First-principles data

Within DFT-PBEsol, Cu3Co [Pmmm, #47] is found to have a magnetic moment per atom of 0.37 Bohr magnetons per atom.
rutile VO2 [P42/mnm] (-1.2% biaxial strain in the (001) plane) was studied in rev-vdW-DF2, where its magnetic moment per atom equals 0.33 Bohr magnetons per atom.
Cd7S4Se3 [R3m, #160] was studied in DFT-r2SCAN, where its lattice parameter along the a axis equals 4.235 Å, its cell length c equals 72.72 Å, its crystallographic density Dx equals 5.081 g/cc and its mean nearest-neighbour (NN) spacing equals 2.575 Å.
Within DFT-PBEsol, silicon carbide (SiC) [Pmm2, #25] is found to have a near-Fermi-level density of states (DOS, window half-width ≈ 0.2 eV) of 0.150 states/eV per atom.
Within GW (G0W0 from PBE), scandium chloride (ScCl3) [R-3, #148] is found to have a calculated minimum direct energy gap of 6.670 eV.
InNaTe2 [I4/mcm, #140] (at 2 GPa) was studied in PBEsol+D3(BJ), where its harmonic mean of the directional hole effective masses equals 0.443 m_e.
CuCeSiH [P-3m1, #164] was studied in DFT-PBE, where its bulk modulus equals 93 GPa.
MoW2NbS8 [P3m1, #156] (+1.6% biaxial strain in the (0001) plane) was studied in DFT-PBEsol (remark: doubtful), where its near-Fermi-level density of states (DOS, window half-width ≈ 0.4 eV) equals 0.185 states/eV per atom.
As measured, unstrained BiLiO2 (Ibam) has a volume of 14.51 Å³/atom (diffraction). BiLiO2 [P4mm, #99] (+3% biaxial strain in the (100) plane) was studied in MACE-MPA-0+D3(BJ) (machine-learned potential), where its mean atomic volume equals 14.6 Å³/atom.
TiSiC2 [R3m] (+3.6% uniaxial strain along [0001], other dimensions held) was studied in DFT-PBEsol, where its uniaxial stress (+ tensile, − compressive) equals 12.48 GPa.
ZrTiS2Se2 [P3m1] (-3% biaxial strain in the (0001) plane) was studied in optB88-vdW, where its mean atomic volume equals 21.9 Å³/atom.
Within mBJ, FeCu2SiTe4 [Fmm2, #42] is found to have a magnetic moment per atom of 0.00 Bohr magnetons per atom.